Simulation summary

AlIn4P5 (Imm2), at 4 gigapascals by MACE-MPA-0 (machine-learned potential) -> volume 24.2 Å³ per atom
α-divanadium pentoxide (Pmmn) by r2SCAN -> volume 12.5 Å³ per atom [experiment: volume 12.80 Å³/atom (292 K, diffraction)]
KLiO6Ta2 (R3) by SevenNet-l3i5 (machine-learned potential) -> volume 12.9 Å³ per atom
Sn2SSe (R-3m), -1.5% biaxial strain in the (11-20) plane by PBEsol -> volume 24.5 Å³ per atom
tolbachite (copper dichloride) (C2/m) by LDA -> volume 19.5 Å³ per atom [experiment: volume 21.92 Å³/atom (diffraction)]
A15 V3Si (Pm-3n) by SevenNet-0 (machine-learned potential) -> volume 13.0 Å³ per atom [experiment: volume 13.24 Å³/atom (diffraction)]
FeAu7 (I4/mmm) by PET-OMat-S (machine-learned potential) -> volume 17.4 Å³ per atom
Al2Ga4N5P (P3m1) by SevenNet-0 (machine-learned potential) -> volume 12.6 Å³ per atom
BiLa2O6Ru (R3), at 7.5 gigapascals by PBE -> volume 14.0 Å³ per atom
luzonite-type AlAs4Ga3 by revTPSS -> volume 22.8 Å³ per atom
CN2Nb6 (P312) by PBEsol -> volume 13.3 Å³ per atom
titanium(II) selenide (P6_3/mmc) by PET-MAD-S 1.6 (machine-learned potential) -> volume 17.3 Å³ per atom [experiment: volume 17.06 Å³/atom (diffraction)]
Ba2Zn3O5 (Immm), at 4 GPa by rigid-ion Morse (force field) -> volume 13.5 Å³ per atom
rock-salt magnesium monosulfide (Fm-3m), uniaxial [001] strain of -1.5% by RPBE -> volume 18.2 Å³ per atom [experiment: unstrained MgS (Fm-3m): volume 17.61 Å³/atom (diffraction)]
Ag2GaAl3 (Pmmm), at 3 GPa by PBE -> volume 19.0 Å³ per atom
KLaNbO6Zr (F-43m), at 5 gigapascals by SevenNet-0 (machine-learned potential) -> volume 13.7 Å³ per atom
SiO2 (C2221), -1% biaxial strain in the (001) plane by non-SCC DFTB (tight binding) -> volume 13.6 Å³ per atom [experiment: unstrained SiO2 (C2221): volume 15.08 Å³/atom (diffraction)]
Bi2Cd2Se5 (P-3m1) by rev-vdW-DF2 -> volume 26.4 Å³ per atom
AlGaN3P3Sb4 (P3m1) by LDA -> volume 20.7 Å³ per atom
B3Ni7Zn5 (Pmma) by PBE -> volume 10.7 Å³ per atom
HfS6SnZr (P3m1), -2% biaxial strain parallel to (0001) by PBE+D3(BJ) -> volume 21.3 Å³ per atom
O6PbSn2Sr (I-42m), uniaxial [001] strain of -2% by MACE-MPA-0 (machine-learned potential) -> volume 13.7 Å³ per atom
hafnium(III) nitride (P-6m2) by PBE -> volume 12.0 Å³ per atom [experiment: HfN (Fm-3m): volume 11.53 Å³/atom (diffraction)]
Al3As2P (Imm2) by LDA -> volume 21.5 Å³ per atom
cubic strontium hafnium oxide by r2SCAN -> volume 13.8 Å³ per atom
beta-elemental tin by PBEsol -> volume 26.9 Å³ per atom [experiment: volume 27.05 Å³/atom (diffraction)]
anatase (titanium(IV) oxide), +1.5% biaxial strain parallel to (001) by Buckingham (force field) -> volume 11.5 Å³ per atom [experiment: unstrained TiO2 (I41/amd): volume 12.01 Å³/atom (diffraction)]
TaFeAl10 (P312) by LDA -> volume 14.6 Å³ per atom
AuBi2Mg4Sb3 (Pm), uniaxial [100] strain of -1.2% by PBE -> volume 30.8 Å³ per atom
C4MoNbTa2 (Cm) by PBE -> volume 11.0 Å³ per atom
Ag2Al3Cu2 (I4mm), +1% biaxial strain parallel to (001) by SevenNet-l3i5 (machine-learned potential) (remark: doubtful: it relaxed to a cell whose proportions differ from the given one's by over 8%) -> volume 15.3 Å³ per atom
LaB2 (P6/mmm), +3% biaxial strain in the (11-20) plane by r2SCAN -> volume 14.1 Å³ per atom